When In2Ga3N5 (space group I-4m2) is calculated with HSE06 hybrid DFT, the computed band gap is 1.65 eV. In experiments on In2Ga3N5 (alloy, P63mc), the band gap is 2.05 eV (film, optical transmission).
We ran MS2 on BaAgBiSe3 (space group P21/m) and found that its computed band gap is 0.97 eV.
We ran HSE12s on Ag10PtAu (space group Fmmm) and found that its computed band gap is 0.00 eV.
When Cs3Au2Br (space group P4/mmm) is calculated with HLE16, the computed band gap is 2.57 eV.
We ran HISS on Sn7Se5Te2 (space group R-3m) ([11-20], [0001] shear strain component = +4.5%) and found that its computed band gap is 0.00 eV.
When Mg4ZnAl (space group I422) is calculated with BLYP+SOC, the computed band gap is 0.00 eV.
We ran optB88-vdW on MgZrIrIn (space group F-43m) ((001) in-plane biaxial strain of +1.5%) and found that its computed band gap is 0.60 eV.
When 2H-AgGaO2 (space group P63/mmc) is calculated with HSE06 hybrid DFT, the computed band gap is 2.08 eV. In the lab, AgGaO2 (3-layer polytype, R-3m) shows a band gap of 2.5 eV (powder, diffuse reflectance).
We ran DFT-LDA on Na2TlNbO4 (space group I-42m) ((001) in-plane biaxial strain of -2%) and found that its computed band gap is 3.29 eV.
When MnCr3Al2B4 (space group Cm) is calculated with DFT (PBEsol), the computed band gap is 0.00 eV.
When AlHBr (space group C2/m) (in the InHBr lattice) is calculated with HSE06 hybrid DFT, the computed band gap is 2.26 eV.
We ran r2SCAN meta-GGA on W2IrCo (space group Pmmm) and found that its computed band gap is 0.00 eV.
We ran GW (G0W0 from r2SCAN) on SrMg2Bi2 (space group I4/mmm) (+2% biaxial strain in (001), no Poisson relaxation) (remark: doubtful: the step to a band edge, which was taken from another method's bands, may not hold here) and found that its computed band gap is 0.39 eV.
When CsNaHgF6 (space group P312) is calculated with HSE06 hybrid DFT, the computed band gap is 0.00 eV.
We ran mBJ on CsNaHgSe2 (space group I-4m2) and found that its computed band gap is 1.44 eV.
We ran HSEsol on Ta3Nb4 (space group I4/mmm) (+1.5% biaxial strain in the (110) plane, other dimensions held) and found that its computed band gap is 0.00 eV.